Computed values

## KLaO6Sn2 (space group I-42m, No. 121)
SevenNet-0 (machine-learned potential) results
lowest Γ-point phonon frequency excluding acoustic modes (imaginary reported as negative): -110.0 cm⁻¹

## AgCrS2 (space group R3m, No. 160), -1% uniaxial strain along [0001]
DFT-PBE results
maximum spin magnetic moment on a single atom: 2.720 μB
E_strain: 0.724 meV per atom
uniaxial stress (+ tensile, − compressive): -1.172 GPa
experiment: unstrained AgCrS2 (R3m): ordered moment = 2.66 μB (for Cr, 1.5 K, neutron powder diffraction)

## PbTiO4 (space group Cmmm), +2.4% biaxial strain in the (001) plane, other dimensions held
DFT-PBEsol results
effective mass of electrons: 0.26 m₀

## Mg3SeTe2 (space group P3m1, No. 156)
DFT (LDA) results
volume per atom: 30.5 A^3/atom

## Ba6CN2Te (space group P-6m2, No. 187)
DFT-HSE06 results
theoretical direct gap E_g,dir: 0.485 eV

## BaCaO6Ti2 (space group Imm2, No. 44)
DFT-r2SCAN results
theoretical band gap E_g: 2.74 eV

## CdP4Pd (space group Pc, No. 7)
DFT-PBEsol results
volume per atom: 17.8 A^3/atom

## TiW (space group R-3m, No. 166)
PET-OMat-S (machine-learned potential) results
energy relative to the R3 phase: 222.2 meV per atom

## AsGaInP (space group R3m, No. 160)
PET-MAD-S 1.6 (machine-learned potential) results
volume per atom: 24.3 A^3/atom

## Bi2CoFeO6 (space group R3)
MACE-MPA-0 (machine-learned potential) results
G_H: 35.61 GPa
Hill-averaged Young's modulus: 91.81 GPa
elastic modulus C11: 162.6 GPa
elastic modulus C12: 85.29 GPa
elastic modulus C13: 27.35 GPa
elastic modulus C33: 95.32 GPa

## Cu2Zn (space group I4/mmm, No. 139), +2% biaxial strain in the (001) plane
DFT-r2SCAN results
volume per atom: 12.2 A^3/atom

## ordered Si0.5Sn0.25Ge0.25 (space group P-4m2, No. 115)
DFT-HSE06 results
theoretical band gap E_g: 0.78 eV

## NiAs (space group Fm-3m)
revPBE results
heat of formation: 0.12 eV/atom
experiment: NiAs (hexagonal, P63/mmc): formation enthalpy = -72 kJ/mol, or -0.373 eV/atom (298 K)

## MnFeTe2 (space group P-3m1), +1% biaxial strain in the (0001) plane, other dimensions held
DFT-PBEsol results
magnetic moment: 1.22 μ_B/atom

## ordered Sc0.6In0.4N (space group I4/mmm, No. 139)
revTPSS results
effective mass of electrons: 0.26 m₀

## STeW (space group P-3m1, No. 164), P-3m1 order with 15% unlike pairs
optB88-vdW results
theoretical band gap E_g: 0.00 eV

## Mo2MnFe (space group P4/mmm)
vdW-DF-C09 results
magnetic moment: 0.51 μ_B/atom

## GeSn5N8 (space group F-43m)
DFT-PBEsol results
effective mass of electrons: 0.10 m₀

## Cd3MgTe6Zn2 (space group P3m1, No. 156), +2% biaxial strain in the (0001) plane, other dimensions held
PBEsol+D3 results
theoretical direct gap E_g,dir: 0.937 eV

## LaP5 (space group P21/m, No. 11), +0.75% biaxial strain in the (001) plane
MACE-MPA-0+D3(BJ) (machine-learned potential) results
remark: doubtful: it relaxed to a cell whose proportions differ from the given one's by over 8%
volume per atom: 19.3 A^3/atom

## Sc6TiTe2 (space group P-62m)
DFT-PBEsol results
D_calc: 4.721 g/cm3
average nearest-neighbor distance: 2.863 Å
unit-cell edge length a: 7.616 Å
lattice parameter c: 4.011 Å
mean distance between the titanium site and the 6 closest atoms: 2.718 Å

## CdZn2O3 (space group I-4m2), +1.5% biaxial strain in the (001) plane
HSE06@PBE results
theoretical direct gap E_g,dir: 1.753 eV

## CsCl-type AgLa
DFT-PBEsol results
volume per atom: 26.4 A^3/atom
experiment: volume = 26.58 Å³/atom (diffraction)

## Ag2Co5Cu (space group P3m1, No. 156)
DFT (LDA) results
density of states within about 0.2 eV of the Fermi energy: 0.893 states/eV per atom
spin polarization near the Fermi level: -58.23 %
maximum spin magnetic moment on a single atom: 1.561 μB

## beta-NiZn (space group Pm-3m, No. 221), on the lattice of NiMn
DFT-r2SCAN results
density of states within about 0.2 eV of the Fermi energy: 0.422 states/eV per atom
Fermi velocity averaged over the Fermi surface: 5.683 10⁵ m/s
spin polarization near the Fermi level: 8.96 %
maximum spin magnetic moment on a single atom: 0.228 μB

## orthorhombic HgO
PBE+D3(BJ) results
directionally averaged hole effective mass (harmonic mean): 1.276 m₀

## ordered Mg0.4Zn0.6O (space group R3m, No. 160), -2% biaxial strain in the (10-10) plane
MACE-MPA-0 (machine-learned potential) results
E_strain: 5.863 meV per atom
⟨σ_∥⟩ (tension positive): -3.771 GPa

## Co3NiSi8 (space group C2/m, No. 12), +1% biaxial strain in the (001) plane
DFT-PBEsol results
maximum first-shell bond length around nickel: 2.340 Å
relative change in the (001) interplanar spacing: -1.002 %

## O6STe (space group R-3, No. 148)
DFT-PBE results
volume per atom: 10.3 A^3/atom

## Sn3N4 (space group P31c)
PET-OMAD-S (machine-learned potential) results
volume per atom: 16.9 A^3/atom

## N2NbZr (space group P3m1, No. 156), +6.75% shear strain between [11-20] and [1-100]
DFT (LDA) results
density of states within about 0.4 eV of the Fermi energy: 0.410 states/eV per atom

## AsGa2In2N3 (space group P3m1, No. 156), at 1 GPa
PBE+D3(BJ) results
theoretical band gap E_g: 0.00 eV